Relaxed structures from a DFT study of interstitial vanadium (V, which isn't a vacancy) in Si (Fd-3m)

They can include metastable forms and reference structures, such as a clean host or a free molecule. Learned potentials proposed many of the starting structures, and made any amorphous part.

A periodic cell (Si128V, charge -1), relaxed in r2SCAN with forces of up to 0.12 eV/Å left:
129
Lattice="10.8887 -10.8887 0 10.8887 0 10.8887 0 -10.8887 10.8887" pbc="T T T"
Si 10.203 -8.84 2.04
Si 7.493 -6.13 2.04
Si 4.768 -3.401 2.047
Si 2.042 -0.675 2.046
Si 11.57 -12.932 3.405
Si 8.847 -10.208 3.401
Si 6.124 -7.486 3.401
Si 3.401 -4.763 3.406
Si 10.209 -11.569 4.766
Si 7.486 -8.847 4.764
Si 12.931 -8.838 4.768
Si 4.764 -6.124 4.767
Si 10.21 -6.122 4.762
Si 2.04 -3.404 4.772
Si 7.495 -3.401 4.768
Si 4.752 -0.691 4.759
Si 11.57 -15.651 6.143
Si 8.845 -12.932 6.127
Si 14.288 -12.933 6.141
Si 6.124 -10.209 6.125
Si 11.573 -10.206 6.128
Si 3.399 -7.487 6.127
Si 8.848 -7.484 6.125
Si 6.125 -4.759 6.127
Si 10.204 -14.289 7.496
Si 7.485 -11.57 7.489
Si 12.93 -11.566 7.495
Si 4.763 -8.848 7.488
Si 10.209 -8.846 7.488
Si 15.636 -8.846 7.489
Si 2.043 -6.128 7.497
Si 7.487 -6.123 7.488
Si 12.933 -6.127 7.479
Si 4.767 -3.402 7.496
Si 10.204 -3.398 7.48
Si 7.487 -0.695 7.489
Si 11.559 -18.372 8.848
Si 8.849 -15.662 8.848
Si 14.291 -15.651 8.849
Si 6.125 -12.935 8.848
Si 11.569 -12.929 8.85
Si 17.011 -12.92 8.849
Si 3.397 -10.207 8.848
Si 8.848 -10.209 8.849
Si 14.3 -10.21 8.848
Si 6.123 -7.484 8.849
Si 11.573 -7.486 8.848
Si 8.847 -4.759 8.848
Si 10.209 -17.013 10.21
Si 7.494 -14.295 10.206
Si 12.931 -14.29 10.21
Si 4.763 -11.569 10.209
Si 10.21 -11.571 10.211
Si 15.653 -11.568 10.208
Si 12.934 -8.854 10.206
Si 2.037 -8.839 10.206
Si 7.485 -8.848 10.209
Si 18.375 -8.847 10.222
Si 4.762 -6.122 10.211
Si 10.209 -6.124 10.21
Si 15.643 -6.117 10.224
Si 7.479 -3.399 10.205
Si 12.931 -3.402 10.206
Si 10.216 -0.69 10.223
Si 11.571 -21.086 11.574
Si 8.847 -18.374 11.557
Si 14.289 -18.373 11.568
Si 11.567 -15.653 11.563
Si 6.135 -15.649 11.574
Si 17.012 -15.649 11.568
Si 3.402 -12.929 11.573
Si 8.848 -12.932 11.569
Si 14.294 -12.926 11.563
Si 19.725 -12.933 11.575
Si 6.125 -10.207 11.575
Si 11.571 -10.209 11.568
Si 17.013 -10.209 11.558
Si 8.846 -7.487 11.573
Si 14.287 -7.495 11.575
Si 11.569 -4.763 11.572
Si 12.927 -17.011 12.928
Si 10.211 -14.294 12.928
Si 15.65 -14.287 12.928
Si 7.496 -11.567 12.932
Si 12.934 -11.571 12.928
Si 18.368 -11.564 12.929
Si 10.206 -8.857 12.931
Si 15.658 -8.854 12.928
Si 4.766 -8.837 12.932
Si 7.476 -6.126 12.93
Si 12.927 -6.129 12.936
Si 10.203 -3.405 12.935
Si 14.292 -21.084 14.293
Si 11.568 -18.375 14.29
Si 17.012 -18.371 14.303
Si 8.845 -15.652 14.29
Si 14.291 -15.652 14.287
Si 19.722 -15.653 14.293
Si 6.137 -12.929 14.293
Si 11.569 -12.929 14.288
Si 17.013 -12.928 14.29
Si 8.85 -10.21 14.303
Si 14.293 -10.207 14.29
Si 11.567 -7.499 14.294
Si 15.646 -17.008 15.649
Si 12.93 -14.291 15.65
Si 10.213 -11.575 15.65
Si 7.486 -8.848 15.635
Si 10.218 -6.114 15.648
Si 18.365 -14.29 15.656
Si 15.65 -11.571 15.651
Si 12.931 -8.857 15.656
Si 16.989 -21.12 16.989
Si 14.303 -18.374 17.014
Si 19.759 -18.351 16.99
Si 11.568 -15.651 17.015
Si 17.013 -15.664 17.012
Si 8.847 -12.917 17.014
Si 14.291 -12.93 17.014
Si 11.556 -10.208 17.012
V 18.375 -19.734 18.367
Si 18.372 -16.997 18.379
Si 15.655 -14.295 18.367
Si 12.927 -11.566 18.367
Si 10.223 -8.85 18.378
Si 14.291 -15.652 19.729
Si 11.57 -12.93 19.728
Si 19.763 -21.124 19.764
Si 16.986 -18.347 19.762

A periodic cell (Si128V, net moment 1 μB), relaxed in r2SCAN with forces of up to 0.13 eV/Å left:
129
Lattice="10.8887 -10.8887 0 10.8887 0 10.8887 0 -10.8887 10.8887" pbc="T T T"
Si 10.199 -8.844 2.038
Si 7.49 -6.135 2.037
Si 4.764 -3.392 2.055
Si 2.048 -0.679 2.051
Si 11.57 -12.93 3.406
Si 8.845 -10.207 3.403
Si 6.126 -7.487 3.403
Si 3.403 -4.764 3.406
Si 10.209 -11.568 4.765
Si 7.485 -8.847 4.765
Si 12.925 -8.84 4.766
Si 4.764 -6.126 4.765
Si 10.208 -6.125 4.763
Si 2.042 -3.403 4.766
Si 7.494 -3.408 4.764
Si 4.745 -0.696 4.76
Si 11.576 -15.645 6.142
Si 8.844 -12.928 6.126
Si 14.284 -12.937 6.141
Si 6.124 -10.209 6.125
Si 11.567 -10.205 6.127
Si 3.404 -7.49 6.126
Si 8.847 -7.485 6.125
Si 6.128 -4.766 6.125
Si 10.207 -14.284 7.49
Si 7.485 -11.568 7.489
Si 12.925 -11.567 7.49
Si 4.765 -8.849 7.489
Si 10.207 -8.845 7.489
Si 15.636 -8.828 7.503
Si 2.049 -6.126 7.489
Si 7.488 -6.126 7.489
Si 12.931 -6.124 7.484
Si 4.765 -3.411 7.489
Si 10.21 -3.402 7.484
Si 7.5 -0.718 7.499
Si 11.572 -18.365 8.85
Si 8.853 -15.655 8.846
Si 6.123 -12.931 8.847
Si 17.005 -12.934 8.849
Si 3.4 -10.21 8.846
Si 8.848 -10.209 8.849
Si 14.295 -10.213 8.847
Si 6.124 -7.485 8.849
Si 11.571 -7.484 8.846
Si 8.849 -4.762 8.846
Si 14.291 -15.652 8.85
Si 11.57 -12.929 8.85
Si 10.211 -17.012 10.204
Si 7.49 -14.292 10.203
Si 12.93 -14.291 10.209
Si 4.764 -11.568 10.209
Si 10.21 -11.571 10.21
Si 15.651 -11.573 10.203
Si 12.931 -8.851 10.203
Si 2.042 -8.844 10.205
Si 7.486 -8.847 10.207
Si 18.372 -8.845 10.176
Si 4.763 -6.124 10.209
Si 10.208 -6.125 10.209
Si 7.483 -3.404 10.205
Si 12.928 -3.4 10.213
Si 15.619 -6.092 10.262
Si 10.23 -0.704 10.253
Si 8.846 -18.377 11.545
Si 17.014 -10.207 11.545
Si 11.582 -21.084 11.583
Si 14.287 -18.371 11.566
Si 11.568 -15.653 11.563
Si 6.137 -15.635 11.587
Si 17.01 -15.649 11.566
Si 3.404 -12.927 11.573
Si 8.85 -12.934 11.566
Si 14.292 -12.929 11.562
Si 19.724 -12.945 11.585
Si 6.127 -10.207 11.57
Si 11.574 -10.212 11.565
Si 8.847 -7.488 11.57
Si 14.273 -7.498 11.588
Si 11.568 -4.766 11.572
Si 12.926 -17.011 12.928
Si 10.21 -14.296 12.927
Si 15.651 -14.287 12.927
Si 7.494 -11.57 12.927
Si 12.935 -11.572 12.927
Si 18.37 -11.56 12.926
Si 10.21 -8.855 12.925
Si 15.662 -8.851 12.926
Si 4.763 -8.841 12.925
Si 7.481 -6.123 12.924
Si 12.919 -6.126 12.945
Si 10.208 -3.411 12.941
Si 14.292 -21.082 14.295
Si 11.564 -18.372 14.287
Si 17.001 -18.361 14.286
Si 8.848 -15.658 14.285
Si 19.721 -15.653 14.295
Si 14.288 -15.648 14.285
Si 6.14 -12.926 14.298
Si 11.574 -12.936 14.283
Si 17.011 -12.925 14.287
Si 8.861 -10.22 14.29
Si 14.298 -10.211 14.285
Si 11.564 -7.502 14.299
Si 15.644 -17.006 15.646
Si 10.22 -11.581 15.644
Si 7.484 -8.846 15.596
Si 10.223 -6.107 15.649
Si 12.931 -14.292 15.653
Si 18.367 -14.286 15.654
Si 15.652 -11.569 15.652
Si 12.937 -8.856 15.653
Si 17.002 -21.121 16.98
Si 14.296 -18.367 17.01
Si 19.758 -18.362 16.981
Si 11.569 -15.653 17.013
Si 17.006 -15.657 17.009
Si 8.857 -12.93 17.006
Si 14.292 -12.93 17.014
Si 11.568 -10.218 17.006
V 18.375 -19.734 18.37
Si 18.355 -16.996 18.391
Si 15.652 -14.292 18.372
Si 12.929 -11.57 18.371
Si 10.245 -8.861 18.389
Si 19.8 -21.161 19.746
Si 14.286 -15.646 19.734
Si 11.57 -12.93 19.734
Si 16.943 -18.305 19.77

A periodic cell (Si128V, charge +2, net moment 3 μB), relaxed in r2SCAN:
129
Lattice="10.8887 -10.8887 0 10.8887 0 10.8887 0 -10.8887 10.8887" pbc="T T T"
Si 4.757 -3.404 2.042
Si 2.041 -0.688 2.042
Si 10.206 -8.85 2.052
Si 7.484 -6.127 2.052
Si 11.567 -12.929 3.405
Si 8.845 -10.206 3.41
Si 6.127 -7.488 3.41
Si 3.404 -4.766 3.405
Si 4.712 -0.731 4.712
Si 10.208 -11.569 4.764
Si 12.92 -8.85 4.766
Si 7.485 -8.848 4.77
Si 4.764 -6.125 4.764
Si 10.205 -6.127 4.766
Si 2.042 -3.403 4.758
Si 7.482 -3.412 4.766
Si 11.581 -15.64 6.141
Si 8.846 -12.924 6.127
Si 14.279 -12.943 6.142
Si 6.124 -10.209 6.126
Si 11.562 -10.207 6.127
Si 3.409 -7.487 6.127
Si 8.846 -7.486 6.125
Si 6.126 -4.771 6.128
Si 10.207 -14.283 7.485
Si 7.487 -11.564 7.487
Si 12.921 -11.568 7.485
Si 4.769 -8.847 7.487
Si 10.202 -8.848 7.487
Si 15.616 -8.845 7.486
Si 2.05 -6.127 7.485
Si 7.485 -6.131 7.487
Si 12.919 -6.126 7.49
Si 4.765 -3.411 7.485
Si 10.207 -3.413 7.49
Si 7.487 -0.716 7.486
Si 6.128 -12.924 8.846
Si 3.409 -10.205 8.846
Si 8.848 -10.21 8.849
Si 6.123 -7.485 8.849
Si 11.562 -7.489 8.846
Si 8.844 -4.771 8.846
Si 11.576 -18.361 8.862
Si 14.29 -15.652 8.854
Si 8.861 -15.646 8.862
Si 11.57 -12.931 8.854
Si 16.999 -12.937 8.863
Si 14.284 -10.223 8.863
Si 10.215 -17.007 10.217
Si 7.484 -14.283 10.208
Si 12.93 -14.292 10.211
Si 4.764 -11.569 10.208
Si 10.208 -11.57 10.208
Si 15.644 -11.577 10.218
Si 2.05 -8.849 10.208
Si 7.486 -8.847 10.203
Si 12.921 -8.846 10.208
Si 18.375 -8.847 10.245
Si 4.764 -6.125 10.208
Si 10.208 -6.125 10.208
Si 7.487 -3.412 10.208
Si 12.93 -3.404 10.217
Si 15.6 -6.073 10.26
Si 10.261 -0.734 10.261
Si 11.582 -21.081 11.583
Si 8.861 -18.36 11.578
Si 14.291 -18.368 11.57
Si 17.005 -15.652 11.571
Si 6.141 -15.64 11.583
Si 11.573 -15.648 11.575
Si 3.405 -12.928 11.567
Si 8.853 -12.931 11.571
Si 14.286 -12.935 11.576
Si 19.718 -12.943 11.583
Si 6.127 -10.206 11.562
Si 11.569 -10.216 11.571
Si 16.998 -10.223 11.577
Si 8.845 -7.488 11.563
Si 14.279 -7.503 11.582
Si 11.566 -4.768 11.568
Si 12.93 -17.013 12.932
Si 10.209 -14.292 12.932
Si 15.65 -14.292 12.933
Si 7.482 -11.568 12.922
Si 12.929 -11.571 12.933
Si 18.376 -11.568 12.941
Si 4.765 -8.85 12.921
Si 10.207 -8.844 12.922
Si 15.654 -8.846 12.941
Si 7.489 -6.126 12.922
Si 12.931 -6.119 12.93
Si 10.214 -3.402 12.93
Si 14.277 -21.081 14.278
Si 11.569 -18.368 14.292
Si 16.998 -18.36 14.283
Si 8.853 -15.652 14.293
Si 14.286 -15.649 14.289
Si 19.72 -15.639 14.278
Si 6.14 -12.944 14.278
Si 11.572 -12.935 14.289
Si 17.006 -12.931 14.293
Si 8.861 -10.223 14.284
Si 14.291 -10.215 14.293
Si 11.583 -7.501 14.279
Si 15.645 -17.007 15.647
Si 10.214 -11.576 15.647
Si 7.485 -8.848 15.618
Si 10.258 -6.075 15.602
Si 12.93 -14.292 15.653
Si 18.377 -14.282 15.655
Si 15.654 -11.568 15.655
Si 12.939 -8.844 15.655
Si 16.951 -21.16 16.953
Si 14.281 -18.359 16.999
Si 19.797 -18.313 16.954
Si 11.568 -15.653 17.006
Si 16.998 -15.643 17
Si 8.862 -12.94 17
Si 14.291 -12.93 17.007
Si 11.578 -10.223 17
V 18.374 -19.737 18.376
Si 18.372 -16.978 18.375
Si 15.653 -14.282 18.379
Si 12.94 -11.568 18.379
Si 10.243 -8.849 18.376
Si 14.277 -15.638 19.72
Si 11.584 -12.945 19.72
Si 19.798 -21.16 19.801
Si 16.951 -18.313 19.8

A periodic cell (Si54V, charge +2, net moment 3 μB), relaxed in HSE06:
55
Lattice="8.1665 -8.1665 0 8.1665 0 8.1665 0 -8.1665 8.1665" pbc="T T T"
Si 7.479 -6.126 2.047
Si 4.763 -3.409 2.048
Si 1.989 -0.733 1.981
Si 8.847 -10.208 3.438
Si 6.12 -7.482 3.409
Si 3.407 -4.769 3.409
Si 7.476 -8.84 4.758
Si 4.764 -6.125 4.758
Si 10.174 -6.128 4.764
Si 2.051 -3.411 4.758
Si 7.476 -3.411 4.76
Si 4.761 -0.713 4.764
Si 8.851 -12.914 6.143
Si 6.141 -10.207 6.142
Si 11.55 -10.211 6.144
Si 3.408 -7.481 6.121
Si 8.842 -7.505 6.144
Si 6.119 -4.77 6.122
Si 7.494 -11.562 7.491
Si 10.197 -8.857 7.493
Si 4.766 -8.838 7.471
Si 2.052 -6.124 7.471
Si 7.476 -6.127 7.472
Si 12.929 -6.126 7.525
Si 4.762 -3.412 7.471
Si 10.159 -3.352 7.529
Si 7.537 -0.731 7.529
Si 8.847 -15.619 8.844
Si 11.557 -12.919 8.847
Si 3.437 -10.209 8.844
Si 14.256 -10.208 8.844
Si 6.136 -7.498 8.848
Si 8.848 -4.799 8.844
Si 6.142 -12.913 8.856
Si 8.845 -10.211 8.862
Si 11.55 -7.506 8.856
Si 7.54 -3.349 10.146
Si 10.207 -11.569 10.202
Si 7.487 -8.848 10.202
Si 12.93 -8.841 10.214
Si 4.763 -6.125 10.173
Si 10.215 -6.125 10.214
Si 11.501 -15.721 11.498
Si 14.362 -12.862 11.496
Si 8.845 -12.917 11.56
Si 6.138 -10.208 11.559
Si 11.555 -10.21 11.559
Si 8.847 -7.5 11.56
V 12.931 -14.292 12.927
Si 12.933 -11.539 12.929
Si 10.218 -8.838 12.925
Si 7.519 -6.122 12.93
Si 8.847 -10.208 14.258
Si 14.354 -15.715 14.356
Si 11.507 -12.868 14.356

A periodic cell (Si54V, net moment 1 μB), relaxed in HSE06:
55
Lattice="8.1665 -8.1665 0 8.1665 0 8.1665 0 -8.1665 8.1665" pbc="T T T"
Si 7.479 -6.108 2.044
Si 4.779 -3.41 2.044
Si 2.031 -0.687 2.042
Si 8.844 -10.211 3.425
Si 6.124 -7.486 3.404
Si 3.402 -4.766 3.404
Si 7.481 -8.844 4.768
Si 4.764 -6.125 4.759
Si 10.193 -6.087 4.764
Si 2.045 -3.407 4.768
Si 7.49 -3.4 4.755
Si 4.797 -0.704 4.76
Si 8.836 -12.936 6.123
Si 6.117 -10.217 6.125
Si 11.575 -10.201 6.124
Si 3.4 -7.488 6.124
Si 8.858 -7.482 6.121
Si 6.127 -4.763 6.123
Si 12.931 -6.122 7.444
Si 7.484 -11.57 7.471
Si 4.768 -8.845 7.476
Si 10.211 -8.846 7.471
Si 2.044 -6.118 7.475
Si 7.484 -6.133 7.474
Si 4.759 -3.406 7.475
Si 10.173 -3.368 7.548
Si 7.517 -0.714 7.547
Si 6.121 -12.932 8.827
Si 11.561 -12.921 8.845
Si 8.848 -10.209 8.834
Si 6.133 -7.497 8.845
Si 11.574 -7.484 8.827
Si 8.858 -15.624 8.869
Si 3.428 -10.195 8.872
Si 14.263 -10.222 8.871
Si 8.834 -4.794 8.869
Si 4.763 -6.126 10.143
Si 10.204 -11.562 10.189
Si 7.492 -8.855 10.188
Si 12.914 -8.84 10.211
Si 10.215 -6.142 10.21
Si 7.49 -3.401 10.206
Si 11.568 -15.663 11.539
Si 14.291 -12.926 11.544
Si 8.855 -12.91 11.566
Si 6.144 -10.203 11.565
Si 11.551 -10.216 11.569
Si 8.838 -7.507 11.567
V 12.933 -14.29 12.912
Si 12.9 -11.55 12.931
Si 10.204 -8.85 12.922
Si 7.504 -6.16 12.932
Si 14.362 -15.731 14.33
Si 11.495 -12.852 14.334
Si 8.846 -10.207 14.293

A periodic cell (Si54V, charge -1), relaxed in HSE06 with forces of up to 0.11 eV/Å left:
55
Lattice="8.1665 -8.1665 0 8.1665 0 8.1665 0 -8.1665 8.1665" pbc="T T T"
Si 7.489 -6.114 2.041
Si 4.776 -3.399 2.044
Si 2.04 -0.682 2.045
Si 8.842 -10.211 3.418
Si 6.125 -7.486 3.404
Si 3.403 -4.764 3.406
Si 10.199 -6.096 4.74
Si 7.489 -3.4 4.748
Si 4.787 -0.684 4.741
Si 7.484 -8.846 4.772
Si 4.764 -6.126 4.768
Si 2.041 -3.404 4.771
Si 8.832 -12.94 6.126
Si 6.114 -10.226 6.124
Si 11.579 -10.191 6.12
Si 3.397 -7.494 6.128
Si 8.864 -7.475 6.121
Si 6.13 -4.759 6.128
Si 7.485 -11.569 7.481
Si 4.771 -8.85 7.481
Si 10.215 -8.84 7.479
Si 2.041 -6.12 7.48
Si 7.486 -6.134 7.48
Si 12.941 -6.12 7.507
Si 4.754 -3.402 7.48
Si 10.194 -3.394 7.506
Si 7.496 -0.7 7.504
Si 6.128 -12.926 8.847
Si 8.849 -10.205 8.836
Si 11.571 -7.482 8.845
Si 8.85 -15.642 8.855
Si 11.564 -12.93 8.853
Si 3.415 -10.204 8.858
Si 14.274 -10.218 8.859
Si 6.127 -7.492 8.852
Si 8.837 -4.779 8.859
Si 10.203 -11.561 10.187
Si 7.493 -8.853 10.189
Si 12.919 -8.849 10.209
Si 4.763 -6.127 10.173
Si 10.204 -6.135 10.211
Si 7.477 -3.41 10.214
Si 11.557 -15.66 11.541
Si 14.296 -12.934 11.548
Si 8.857 -12.916 11.564
Si 6.137 -10.196 11.569
Si 11.559 -10.221 11.569
Si 8.836 -7.5 11.571
V 12.931 -14.289 12.911
Si 12.909 -11.564 12.915
Si 10.205 -8.853 12.916
Si 7.496 -6.147 12.917
Si 14.32 -15.681 14.339
Si 11.54 -12.901 14.335
Si 8.847 -10.213 14.282

A periodic cell (Si54V, charge +3), relaxed in HSE06:
55
Lattice="8.1665 -8.1665 0 8.1665 0 8.1665 0 -8.1665 8.1665" pbc="T T T"
Si 7.473 -6.134 2.043
Si 4.752 -3.416 2.042
Si 1.995 -0.725 2.021
Si 8.843 -10.212 3.445
Si 6.121 -7.483 3.407
Si 3.405 -4.769 3.407
Si 4.764 -6.125 4.75
Si 7.478 -8.835 4.757
Si 10.163 -6.11 4.774
Si 2.052 -3.412 4.756
Si 7.474 -3.415 4.767
Si 4.777 -0.73 4.772
Si 8.854 -12.912 6.144
Si 6.145 -10.2 6.145
Si 11.55 -10.213 6.146
Si 3.412 -7.476 6.115
Si 8.844 -7.505 6.146
Si 6.115 -4.774 6.115
Si 7.495 -11.561 7.487
Si 10.196 -8.859 7.49
Si 4.758 -8.836 7.466
Si 2.054 -6.131 7.466
Si 7.475 -6.118 7.466
Si 12.928 -6.127 7.501
Si 4.771 -3.413 7.466
Si 10.138 -3.341 7.576
Si 7.549 -0.749 7.577
Si 6.139 -12.915 8.842
Si 11.551 -12.911 8.831
Si 6.144 -7.506 8.83
Si 11.552 -7.504 8.841
Si 8.864 -15.611 8.856
Si 3.443 -10.191 8.856
Si 8.844 -10.211 8.856
Si 14.25 -10.229 8.861
Si 8.827 -4.806 8.86
Si 4.762 -6.127 10.132
Si 10.206 -11.566 10.195
Si 7.489 -8.851 10.196
Si 12.94 -8.833 10.208
Si 10.222 -6.117 10.209
Si 7.52 -3.371 10.193
Si 11.565 -15.662 11.501
Si 8.839 -12.912 11.544
Si 14.29 -12.927 11.527
Si 6.143 -10.22 11.543
Si 11.549 -10.195 11.542
Si 8.857 -7.506 11.543
Si 12.915 -11.509 12.939
Si 10.221 -8.834 12.931
Si 7.542 -6.143 12.941
V 12.921 -14.3 12.993
Si 8.847 -10.208 14.245
Si 14.381 -15.732 14.304
Si 11.498 -12.832 14.304

A periodic cell (Si54V, charge +3, net moment 2 μB), relaxed in HSE06:
55
Lattice="8.1665 -8.1665 0 8.1665 0 8.1665 0 -8.1665 8.1665" pbc="T T T"
Si 7.476 -6.128 2.048
Si 4.76 -3.411 2.049
Si 1.996 -0.726 2
Si 8.847 -10.208 3.434
Si 6.12 -7.484 3.399
Si 3.406 -4.768 3.4
Si 7.475 -8.839 4.762
Si 4.764 -6.125 4.757
Si 10.162 -6.123 4.771
Si 2.051 -3.413 4.762
Si 7.474 -3.414 4.768
Si 4.766 -0.724 4.77
Si 8.854 -12.914 6.142
Si 6.141 -10.203 6.142
Si 11.551 -10.217 6.143
Si 3.411 -7.477 6.116
Si 8.836 -7.505 6.143
Si 6.115 -4.773 6.115
Si 7.497 -11.56 7.493
Si 10.197 -8.858 7.493
Si 4.763 -8.835 7.475
Si 2.055 -6.126 7.477
Si 7.471 -6.123 7.477
Si 12.928 -6.127 7.528
Si 4.765 -3.416 7.477
Si 10.156 -3.35 7.549
Si 7.538 -0.733 7.549
Si 8.853 -15.619 8.843
Si 6.14 -12.914 8.841
Si 11.555 -12.918 8.844
Si 3.437 -10.203 8.842
Si 14.257 -10.214 8.842
Si 6.137 -7.501 8.843
Si 11.55 -7.505 8.844
Si 8.841 -4.799 8.842
Si 8.846 -10.209 8.856
Si 10.205 -11.567 10.204
Si 7.489 -8.849 10.205
Si 12.934 -8.84 10.215
Si 4.765 -6.125 10.173
Si 10.217 -6.122 10.215
Si 7.535 -3.354 10.163
Si 11.513 -15.708 11.497
Si 8.839 -12.915 11.547
Si 14.351 -12.872 11.495
Si 6.141 -10.215 11.547
Si 11.551 -10.203 11.548
Si 8.854 -7.504 11.549
Si 12.927 -11.528 12.935
Si 10.221 -8.836 12.936
Si 7.53 -6.128 12.935
V 12.93 -14.292 12.964
Si 8.847 -10.208 14.248
Si 14.37 -15.73 14.33
Si 11.492 -12.852 14.33

A periodic cell (Si54V, charge +1, net moment 2 μB), relaxed in HSE06 with forces of up to 0.11 eV/Å left:
55
Lattice="8.1665 -8.1665 0 8.1665 0 8.1665 0 -8.1665 8.1665" pbc="T T T"
Si 7.482 -6.118 2.046
Si 4.769 -3.406 2.047
Si 1.998 -0.724 2.002
Si 8.839 -10.216 3.433
Si 6.122 -7.482 3.406
Si 3.406 -4.767 3.406
Si 7.481 -8.837 4.763
Si 4.762 -6.126 4.759
Si 10.209 -6.127 4.769
Si 2.053 -3.406 4.763
Si 7.481 -3.408 4.753
Si 4.763 -0.674 4.77
Si 8.847 -12.919 6.134
Si 6.137 -10.206 6.138
Si 11.565 -10.2 6.135
Si 3.402 -7.485 6.123
Si 8.853 -7.493 6.135
Si 6.123 -4.767 6.121
Si 7.486 -11.569 7.485
Si 10.204 -8.852 7.488
Si 4.766 -8.842 7.473
Si 2.047 -6.119 7.473
Si 7.481 -6.129 7.471
Si 12.928 -6.133 7.484
Si 4.761 -3.407 7.471
Si 10.161 -3.372 7.534
Si 7.525 -0.734 7.536
Si 8.848 -15.625 8.85
Si 6.126 -12.926 8.845
Si 11.557 -12.918 8.843
Si 3.429 -10.209 8.85
Si 8.844 -10.211 8.85
Si 6.135 -7.501 8.842
Si 11.562 -7.495 8.845
Si 14.262 -10.223 8.863
Si 8.835 -4.796 8.862
Si 4.754 -6.138 10.146
Si 10.204 -11.566 10.198
Si 7.488 -8.852 10.199
Si 12.926 -8.839 10.211
Si 10.216 -6.132 10.211
Si 7.502 -3.39 10.193
Si 11.528 -15.694 11.487
Si 14.303 -12.907 11.537
Si 8.858 -12.923 11.569
Si 6.13 -10.197 11.57
Si 11.554 -10.206 11.558
Si 8.845 -7.501 11.561
V 12.944 -14.277 12.911
Si 12.912 -11.513 12.934
Si 10.21 -8.844 12.922
Si 7.53 -6.147 12.937
Si 14.372 -15.705 14.348
Si 11.527 -12.847 14.339
Si 8.848 -10.213 14.271

A periodic cell (Si54V, charge +1, net moment 4 μB), relaxed in HSE06:
55
Lattice="8.1665 -8.1665 0 8.1665 0 8.1665 0 -8.1665 8.1665" pbc="T T T"
Si 7.482 -6.122 2.042
Si 4.767 -3.405 2.042
Si 2.002 -0.72 1.991
Si 8.849 -10.208 3.42
Si 6.125 -7.486 3.405
Si 3.404 -4.762 3.406
Si 7.481 -3.409 4.746
Si 7.479 -8.848 4.759
Si 4.764 -6.125 4.755
Si 10.186 -6.126 4.771
Si 2.043 -3.409 4.761
Si 4.764 -0.704 4.771
Si 8.844 -12.924 6.14
Si 6.135 -10.215 6.143
Si 11.558 -10.212 6.141
Si 3.404 -7.486 6.119
Si 8.84 -7.496 6.139
Si 6.123 -4.764 6.116
Si 7.49 -11.57 7.496
Si 4.764 -8.841 7.472
Si 10.213 -8.839 7.487
Si 2.05 -6.125 7.472
Si 7.472 -6.124 7.474
Si 12.928 -6.126 7.509
Si 4.762 -3.415 7.475
Si 10.165 -3.361 7.517
Si 7.529 -0.723 7.516
Si 8.845 -15.627 8.845
Si 11.56 -12.928 8.848
Si 3.426 -10.21 8.844
Si 8.852 -10.2 8.845
Si 14.269 -10.21 8.841
Si 6.129 -7.495 8.845
Si 8.846 -4.789 8.843
Si 6.127 -12.929 8.851
Si 11.566 -7.491 8.863
Si 10.201 -11.568 10.194
Si 7.489 -8.848 10.197
Si 12.934 -8.849 10.211
Si 4.766 -6.124 10.183
Si 10.21 -6.122 10.212
Si 7.53 -3.36 10.155
Si 11.505 -15.711 11.509
Si 14.359 -12.867 11.501
Si 8.855 -12.93 11.563
Si 6.13 -10.199 11.562
Si 11.557 -10.216 11.56
Si 8.844 -7.494 11.563
V 12.936 -14.285 12.935
Si 12.925 -11.549 12.936
Si 10.213 -8.845 12.921
Si 7.506 -6.128 12.933
Si 8.844 -10.212 14.266
Si 14.35 -15.711 14.38
Si 11.509 -12.871 14.38

A periodic cell (Si54V, charge -1, net moment 2 μB), relaxed in HSE06:
55
Lattice="8.1665 -8.1665 0 8.1665 0 8.1665 0 -8.1665 8.1665" pbc="T T T"
Si 7.484 -6.112 2.03
Si 4.769 -3.405 2.029
Si 2.037 -0.681 2.034
Si 8.845 -10.211 3.409
Si 6.128 -7.488 3.397
Si 3.397 -4.764 3.397
Si 7.486 -8.847 4.766
Si 4.763 -6.125 4.753
Si 10.205 -6.089 4.772
Si 2.041 -3.405 4.765
Si 7.493 -3.399 4.751
Si 4.794 -0.704 4.77
Si 8.834 -12.938 6.127
Si 6.117 -10.215 6.133
Si 11.574 -10.203 6.131
Si 3.397 -7.49 6.123
Si 8.86 -7.48 6.125
Si 6.129 -4.763 6.123
Si 12.932 -6.12 7.403
Si 7.48 -11.574 7.479
Si 4.762 -8.843 7.482
Si 10.216 -8.841 7.478
Si 2.047 -6.12 7.481
Si 7.481 -6.131 7.48
Si 4.765 -3.408 7.48
Si 10.167 -3.371 7.518
Si 7.521 -0.714 7.517
Si 6.103 -12.945 8.821
Si 8.848 -10.208 8.841
Si 11.594 -7.468 8.82
Si 8.853 -15.637 8.859
Si 11.573 -12.93 8.854
Si 3.41 -10.203 8.858
Si 14.281 -10.217 8.858
Si 6.121 -7.49 8.854
Si 8.836 -4.782 8.86
Si 10.209 -11.565 10.192
Si 7.487 -8.852 10.191
Si 12.923 -8.845 10.196
Si 4.766 -6.125 10.175
Si 10.209 -6.139 10.196
Si 7.486 -3.407 10.2
Si 11.558 -15.679 11.558
Si 8.86 -12.919 11.57
Si 14.3 -12.91 11.563
Si 6.134 -10.206 11.566
Si 11.561 -10.213 11.569
Si 8.834 -7.498 11.57
V 12.933 -14.289 12.934
Si 12.902 -11.548 12.941
Si 10.201 -8.852 12.918
Si 7.494 -6.158 12.939
Si 8.845 -10.209 14.291
Si 14.359 -15.74 14.359
Si 11.499 -12.841 14.363
